Ba5Sb2OSe in #123
functional: GGA-PBEsol
remark: without LO-TO splitting
top zone-centre optical mode: 231 cm-1

HfNi2Ru4Zn in #38, -2.25% biaxial strain in the (001) plane
functional: DFT-LDA
N(E) within ~0.2 eV of E_F: 0.906 states/eV per atom

Co2AgS4 in Fd-3m
functional: PBEsol+DMFT
largest long-lived d-shell local moment in the paramagnetic state: 0.067 μ_B
maximum equal-time d-shell moment: 1.319 μ_B
ratio of the quasiparticle effective mass to the band mass: 1.126

Mg4RuZn3 in #123
functional: BEEF-vdW
N(E) within ~0.2 eV of E_F: 0.431 states/eV per atom

K2CdSiSe4 in #121
functional: r²SCAN
CBM effective mass: 0.24 m_0

Y3SiN in #221
functional: HSE
computed bandgap energy: 0.00 eV

Ti2Fe in #139
functional: GGA-PBEsol
mean atomic volume: 13.7 Å^3/atom

NaCaLuF6 in P3
functional: PET-MAD-S 1.6 (machine-learned potential)
elastic constant C44: 53.85 GPa
Poisson's ratio ν_H in the Hill approximation: 0.264
longitudinal sound speed in the polycrystalline material: 5.241 km/s
transverse wave speed c_T in a polycrystalline solid: 2.970 km/s
θ_D^el: 432.0 K

Mn5Ge in P-62m
functional: GGA-PBEsol
mean atomic volume: 10.8 Å^3/atom

B2Al4Sb3As3 in #156
functional: optPBE-vdW
ΔH_f: -0.07 eV/atom

Sc6Zn7 in #166
functional: MACE-MPA-0 (machine-learned potential)
bulk modulus K: 66 GPa

ScZrP2 in #123
functional: PET-OMAD-S (machine-learned potential)
lowest zone-centre optic mode frequency (negative when imaginary): 131.8 cm-1

ScMn6Al2Ge4 in #187, no spin
functional: r²SCAN
N(E) within ~0.4 eV of E_F: 1.151 states/eV per atom

FePtNi14 in #38
functional: HISS
total magnetic moment per atom: 0.96 μB per atom

wurtzite-stannite CZGS, +1.6% uniaxial strain along [010]
functional: MACE-MPA-0+D3(BJ) (machine-learned potential)
mean atomic volume: 18.5 Å^3/atom

Hf8NiPd in #123, +1% uniaxial strain along [110]
functional: r²SCAN
unit-cell parameter a: 3.187 angstrom
c lattice constant: 19.79 angstrom
volumetric mass density: 13.16 g/cm^3
nearest-neighbor distance averaged over all atoms: 2.912 angstrom
shortest bond length from Hf to its first coordination sphere: 2.746 angstrom
distance from hafnium to the furthest atom in its first coordination sphere: 3.563 angstrom

UCdO4 in #166
functional: revTPSS
mean atomic volume: 12.7 Å^3/atom
experiment: UCdO4 (Cmmm): volume = 14.09 Å³/atom (diffraction)

ScPt5Sb in #123
functional: PET-MAD-S 1.6 (machine-learned potential)
bulk modulus K: 152 GPa

CoPtAs in #129
functional: MACE-MPA-0 (machine-learned potential)
remark: without LO-TO splitting
top zone-centre optical mode: 281 cm-1

V8Au in #139
functional: MACE-MPA-0 (machine-learned potential)
remark: without LO-TO splitting
top zone-centre optical mode: 254 cm-1

CSe2 (carbon diselenide) in #136, at 1.5 GPa
functional: r²SCAN+D3(BJ)
remark: doubtful
CBM effective mass: 0.75 m_0

Au2In3Bi2 in #42
functional: v2-sregTM
N(E) within ~0.2 eV of E_F: 0.435 states/eV per atom

In5BP6 in C2/m
functional: TM
ΔH_f: 0.15 eV/atom

RbGaTe2 in #40
functional: GGA-PBEsol
computed bandgap energy: 1.10 eV

LiZrNO in #59
functional: PET-OMAD-S (machine-learned potential)
remark: without LO-TO splitting
top zone-centre optical mode: 598 cm-1

Li2MgCdP2 in #115
functional: HSE
ΔH_f: -0.70 eV/atom

CsAcSe2 in P63/mmc, on the lattice of CsAcTe2
functional: HSE
bulk modulus K: 12 GPa

LiNbIrAl in F-43m
functional: HSE
computed minimum vertical band gap: 1.561 eV
m_h* (harmonic average over directions): 0.257 m_0

chalcopyrite CuGaS2 in I-42d, -3.6% biaxial strain in the (110) plane, other dimensions held
functional: HSE
computed bandgap energy: 2.52 eV
experiment: unstrained CuGaS2 (I-42d): band gap = 2.5 eV (10 K, free-exciton photoluminescence)

Hf2TeSH2Br2 in #6
functional: HSE06+D3
computed bandgap energy: 2.25 eV

WIrNi4 in #216, -1.5% biaxial strain in the (001) plane, other dimensions held
functional: r²SCAN
N(E) within ~0.2 eV of E_F: 0.985 states/eV per atom
elastic strain energy: 12.06 meV atom⁻¹
mean in-plane stress σ_∥ (positive = tensile): -11.14 GPa

Zr2VSi2 in P4/mbm
functional: PET-OMAD-S (machine-learned potential)
bulk modulus K: 144 GPa